Computed values

| crystal | space group | case | functional | remark | result | experimental value |
|---|---|---|---|---|---|---|
| Au2AgIn | Pmm2 | shear strain of +2.4% between the [001] and [100] directions | PBEsol | - | mean distance to the nearest neighbour 2.855 Å; shortest distance from Ag to its first shell of neighbours 2.853 Å; longest distance from Ag to its first shell of neighbours 2.960 Å | - |
| PtAs2 | Pa-3 | - | PBEsol | - | volume 17.9 Å³/atom | volume 17.70 Å³/atom (diffraction) |
| ordered Hf0.25Ti0.75N | Pm-3m | - | WC | - | energy of formation -2.17 eV/atom | - |
| TiCo | Pm-3m | biaxial ε∥ = +1.5%, (001) plane | vdW-DF-cx | - | theoretical band gap 0.00 eV | unstrained TiCo (Pm-3m): band gap 0 eV (a metal, no gap) |
| W2MoCrN4 | Cm | biaxial ε∥ = -0.75%, (100) plane | PBE | doubtful | density of states within about 0.2 eV of the Fermi level 0.529 states/eV per atom; energy relative to the unstrained cell 2.462 meV/atom; mean in-plane stress, positive in tension -5.028 GPa | - |
| ordered SnGe0.5Si1.5N4 | C2 | +1.6% biaxial strain in (001), no Poisson relaxation | PBE | - | energy relative to the unstrained cell 8.164 meV/atom; mean in-plane stress, positive in tension 6.949 GPa | - |
| ordered W0.75Mo0.25S1.5Se0.5 | Imm2 | - | GFN1-xTB (tight binding) | - | volume 17.6 Å³/atom | - |
| rock-salt lithium chloride | Fm-3m | biaxial ε∥ = +3%, (110) plane | B3LYP+D3(BJ) | - | theoretical band gap 7.98 eV | unstrained LiCl (Fm-3m): band gap 9.4 eV |
| cubic SnTiO3 | Pm-3m | - | RPBE | - | theoretical band gap 1.08 eV | SnTiO3 (R-3): band gap 1.82 eV (powder, diffuse reflectance) |
| wurtzite aluminum arsenide | P63mc | - | GW (G0W0 from PBE) | - | theoretical band gap 2.39 eV | AlAs (F-43m): band gap 2.2 eV (0 K) |
| Zn5S4Se | Immm | - | PBE | - | theoretical band gap 0.00 eV | - |
| B1 lead(II) sulfide | - | ε = +4.5% along [110], all other strain components zero | PBE | - | energy relative to the unstrained cell 14.09 meV/atom; uniaxial stress, positive in tension 3.608 GPa | - |